Calculated properties

SevenNet-0 (machine-learned potential) run on HfTiCN [P4/mmm] (remark: without LO-TO splitting) finished: highest-frequency Γ mode without LO–TO splitting = 602 1/cm
GGA-PBEsol run on GaBAs2 [P-4m2] finished: θD from elastic constants = 445.7 K
r²SCAN run on fcc copper finished: D(E) averaged from about 0.2 eV below to about 0.2 eV above EF = 0.286 states/eV per atom, average electron speed at the Fermi level = 11.39 10⁵ m/s, intraband plasma frequency ωp (isotropic average) = 9.260 eV, directionally averaged resistivity–mean free path product = 6.569 10⁻¹⁶ Ω m²; vs experimental value: plasma energy 9.04 eV (unscreened Drude value)
HSE run on NiSi3P4 [I-42m] finished: calculated direct band gap = 1.029 eV
GGA-PBEsol run on L12 scandium trialuminide, under an applied pressure of 20 GPa (remark: without LO-TO splitting) finished: highest-frequency Γ mode without LO–TO splitting = 428 1/cm
GGA-PBEsol run on ordered Ge0.5Si0.5C [P-4m2], +1% [001] uniaxial strain finished: length of lattice vector a = 3.147 angstrom, lattice constant c = 4.497 angstrom, theoretical density = 4.650 g/cm^3, average nearest-neighbor distance = 1.917 angstrom, shortest C nearest-neighbour distance = 1.900 angstrom, maximum first-shell C–neighbour separation r_max = 1.969 angstrom
GGA-PBEsol run on B1 lead selenide, +1.5% [001] uniaxial strain finished: strain energy = 2.485 meV atom⁻¹, stress along the uniaxial loading direction (positive for tension) = 1.869 GPa
PET-MAD-S 1.6 (machine-learned potential) run on BeZnSeTe [P3m1] finished: lowest zone-centre optic mode frequency (negative when imaginary) = 63.93 1/cm, mean phonon thermal conductivity κph at a temperature of 300 K = 20.20 W m-1 K-1, κph(300 K) perpendicular to the c axis = 21.68 W m-1 K-1, lattice thermal conductivity κL along c at 300 K = 17.22 W m-1 K-1, Tr(κL)/3 at 300 K with zero isotopic mass variance = 21.91 W m-1 K-1
GGA-PBE run on SbCuS2 [P3m1] finished: θD from elastic constants = 286.3 K
PBE+D3(BJ) run on brucite MgH2O2, -1% [11-20] uniaxial strain finished: calculated E_gap = 4.59 eV
DFT-LDA run on hexagonal zinc sulphide, +2.4% [0001] uniaxial strain finished: volume = 19.2 Å³ per atom; vs experimental value: unstrained ZnS (P63mc): volume 19.81 Å³/atom (diffraction)
GGA-PBE run on rocksalt lanthanum arsenide (remark: without LO-TO splitting) finished: highest-frequency Γ mode without LO–TO splitting = 119 1/cm
GGA-PBEsol run on VTaNbC3 [I4mm] finished: theoretical density = 9.630 g/cm^3, average nearest-neighbor distance = 2.125 angstrom, length of lattice vector a = 3.084 angstrom, lattice constant c = 13.08 angstrom, ⟨d⟩ from the V site to its 6 NNs = 2.168 angstrom
GGA-PBE run on InAl2N3 [P3m1] (remark: doubtful) finished: directionally averaged hole effective mass (harmonic mean) = 0.528 m_0
DFT-LDA run on HfWC [P3m1] finished: volume = 13.5 Å³ per atom
LAK run on A15-type V3Ge (remark: doubtful: it includes the strain energy of another functional's geometry) finished: formation energy = -0.32 eV atom⁻¹; vs experimental value: formation enthalpy -141.2 kJ/mol (cubic, 298 K)
HSE06@PBE run on Sr2SeO [P4/mmm] finished: calculated E_gap = 3.42 eV
GGA-PBEsol run on Al3AsSb2 [P3m1], +3% [0001] uniaxial strain finished: calculated E_gap = 0.31 eV
GGA-PBEsol run on tetragonal barium peroxide [I4/mmm] (remark: without LO-TO splitting) finished: highest-frequency Γ mode without LO–TO splitting = 920 1/cm; vs experimental value: highest zone-centre phonon 843 cm⁻¹ (powder, Raman)
PET-MAD-S 1.6 (machine-learned potential) run on RuAu [P-6m2] finished: formation energy = 0.50 eV atom⁻¹
GGA-PBEsol run on rhombohedral germanium telluride, ε_biax = -1.6% in the (0001) plane finished: Voigt–Reuss–Hill shear modulus = 36.01 GPa, E_Hill = 85.82 GPa, elastic constant C11 = 113.8 GPa, elastic constant C12 = 22.42 GPa, elastic constant C13 = 27.22 GPa; vs experimental value: unstrained GeTe (R3m): shear modulus 23.4 GPa (ultrasonic pulse-echo time of flight), Young's modulus 50.9 GPa (resonant ultrasound spectroscopy at room temperature)
MACE-MPA-0 (machine-learned potential) run on NiAs-type scandium monotelluride, +1.2% [0001] uniaxial strain (remark: without LO-TO splitting) finished: highest-frequency Γ mode without LO–TO splitting = 178 1/cm
GW (G0W0@PBE) run on In2AlAs3 [I-4m2] finished: calculated direct band gap = 0.986 eV
GGA-PBE run on Zr2VB6 [R-3m] finished: formation energy = -0.85 eV atom⁻¹
HSE06@PBE run on ordered Ga0.25Al0.75N [P3m1] finished: calculated E_gap = 4.72 eV; vs experimental value: Ga0.25Al0.75N (alloy, P63mc): band gap 5.2 eV (film, doped, 295 K, photoluminescence)
PET-OMAD-S (machine-learned potential) run on HfZrC2 [P4/mmm] finished: volume = 12.5 Å³ per atom
GFN1-xTB (tight binding) run on 2H-SiC [P63mc], -1% biaxial strain in the (10-10) plane finished: volume = 11.1 Å³ per atom; vs experimental value: unstrained SiC (P63mc): volume 10.34 Å³/atom (diffraction)
PET-OMAD-S (machine-learned potential) run on ScInN2 [P4/mmm] finished: bulk elastic modulus = 182 GPa
SevenNet-l3i5+D3(BJ) (machine-learned potential) run on KYS2 [R-3m], ε_biax = +0.75% in the (0001) plane finished: strain energy = 0.809 meV atom⁻¹, mean biaxial stress (tension positive) = 0.681 GPa
PET-OMat-S (machine-learned potential) run on TiVMoC2 [R3m] finished: Voigt–Reuss–Hill shear modulus = 117.2 GPa, E_Hill = 299.6 GPa, elastic constant C11 = 427.4 GPa, elastic constant C12 = 112.5 GPa, elastic constant C13 = 139.3 GPa, elastic constant C33 = 391.1 GPa
GGA-PBEsol run on wurtzite cadmium sulphide finished: theoretical density = 4.832 g/cm^3, average nearest-neighbor distance = 2.525 angstrom, length of lattice vector a = 4.130 angstrom, lattice constant c = 6.721 angstrom, ⟨d⟩ from the S site to its 4 NNs = 2.526 angstrom; vs experimental value: density 4.82 g/cm³ (greenockite, hexagonal), a = 4.136, c = 6.714 Å
optB88-vdW run on antifluorite sodium oxide, -2% [001] uniaxial strain finished: strain energy = 1.921 meV atom⁻¹, stress along the uniaxial loading direction (positive for tension) = -2.067 GPa